Calculated properties

compound  symmetry  case  expt.  method  remark  result
tetragonal Mg2HfNi2  I4mm, No. 107  -  -  r²SCAN  the magnetic order is undecided  max. atomic moment 0.40 μB; μ_0M_s 0.02 T; modulus of the electron spin polarization P(E_F) 6 %; energy gain of the FM state over the most stable alternative spin configuration -0.3 meV per magnetic atom
cubic La6Mg22Al  Fm-3m, No. 225  -  -  r²SCAN  -  formation energy from the elements -0.10 eV atom⁻¹
H in Cu with 100 ppm of Mo impurities at 240 °C  -  -  -  GGA-PBE  -  activation energy for migration 0.355 eV; binding energy of the trap 0.248 eV
monoclinic CaCeBi2O6  P2/m, No. 10  -  -  r2SCAN with spin-orbit coupling  -  r2SCAN+SOC band gap 1.81 eV
Cs2YbI4  I4/mmm  -  -  r2SCAN+rVV10  -  mass density 4.54 g/cm³; E_hull (compound itself excluded from the hull) 22 meV atom⁻¹; cohesive energy of the solid 3.14 eV atom⁻¹
rhombohedral CuTaO3  R-3c, No. 167  (10-14) surface  -  r2SCAN+rVV10  -  depth of the valence band maximum below the vacuum level in semilocal DFT 5.17 eV; electron affinity χ from a semilocal functional 4.27 eV
fluorite-type barium dibromide  -  -  -  G0W0@r2SCAN, before the exciton  -  theoretical G₀W₀ quasiparticle gap (excitonic effects neglected) 7.04 eV
monoclinic TlGeCl2F  P21/m, No. 11  -  -  r²SCAN  -  hole effective mass in the heaviest direction 4.52 mₑ; splitting between the top two valence bands at the VBM 0.42 eV; smallest splitting between the lowest and next conduction bands near the conduction band minimum 0.92 eV; minimum VB1–VB2 splitting over states near the VBM 0.15 eV
InSbO4  P21/c  -  -  r2SCAN+rVV10  -  theoretical minimum direct energy gap 1.72 eV
SnS:Na (N_Na = 10^18.6 cm⁻³, T_growth = 350 °C, anion share = 1)  -  -  -  VASP (PBEsol with hybrid band edges)  an upper limit  log10 of the compensating charge concentration in cm⁻³ 12
orthorhombic MgVO3  Cmcm, No. 63  -  -  r2SCAN+U  the magnetic order is undecided  net magnetization 0.00 μ_B/atom
EuMg2  P63/mmc  -  -  r²SCAN  the magnetic order is undecided  net magnetization 0.00 μ_B/atom
Zn- and S-doped GaAs (N_Zn = 10^20.7 cm⁻³, N_S = 10^17.6 cm⁻³, T_growth = 1000 °C, anion share = 0.48)  -  -  -  Ours   (r2SCAN)  in holes, at the solubility limit  log10 of the doping limit in cm⁻³ 20.74
marcasite-type osmium diantimonide  -  -  formation enthalpy -22.2 kJ/mol, or -0.0767 eV/atom (powder, high-temperature direct synthesis calorimetry)  r2SCAN+rVV10  -  formation energy from the elements -0.06 eV atom⁻¹
4H-SiC, doped with 10^20.25 cm⁻³ Al, grown at 2200 °C with anion share 0.7  -  -  -  VASP (PBEsol with hybrid band edges)  -  log10 p (cm^-3) 17.74; acceptor ionization energy 0.354 eV; log10 of the compensating charge concentration in cm⁻³ 18.29; supersaturation expressed as a chemical potential difference -0.0494 eV
hexagonal LaErAl4  P6/mmm, No. 191  -  -  r²SCAN  -  mass density 5.14 g/cm³; E_hull (compound itself excluded from the hull) 35 meV atom⁻¹; total DOS at the Fermi energy 0.49 per eV per atom
Sn in +1.9% strained Si(001) in the presence of Sb (Δμ = −0.48 eV)  -  -  -  r²SCAN  -  surface energy σ 0.777 J/m²; potential at the clearing threshold -1.11 eV; mean value of the surface stress 0.0627 N/m; distance in Δμ to the closest phase boundary 0.61 eV
B2 ruthenium monosilicide  -  (211) surface  -  r2SCAN+rVV10  -  E_surf 2.36 J/m²
cubic LaRu  Pm-3m, No. 221  (110) surface  -  GGA-PBE  -  E_surf 0.84 J/m²
CsCeRh5As2  P4/mmm  -  -  GGA-PBE  -  mass density 8.12 g/cm³; E_hull (compound itself excluded from the hull) 36 meV atom⁻¹; cohesive energy of the solid 4.99 eV atom⁻¹; total DOS at the Fermi energy 0.66 per eV per atom
cubic ZrPtGe  F-43m, No. 216  -  ZrPtGe (Pnma): volume 16.91 Å³/atom (295 K, diffraction)  r²SCAN  -  mean atomic volume 19.6 Å³/atom
Al(100) homoepitaxy under +2% strain at 146 K and a deposition rate of 0.5 ML/s  -  -  -  GGA-PBE  -  downward interlayer diffusion barrier 0.314 eV
ThRu3C  Pm-3m  (100) surface  -  the study of adsorption in BEEF-vdW (on RPBE's structures)  -  BEEF-vdW error estimate for E_ads(N) 0.22 eV
tetragonal Ta6Bi  P4/nmm, No. 129  -  -  r2SCAN+rVV10  -  mean atomic volume 19.7 Å³/atom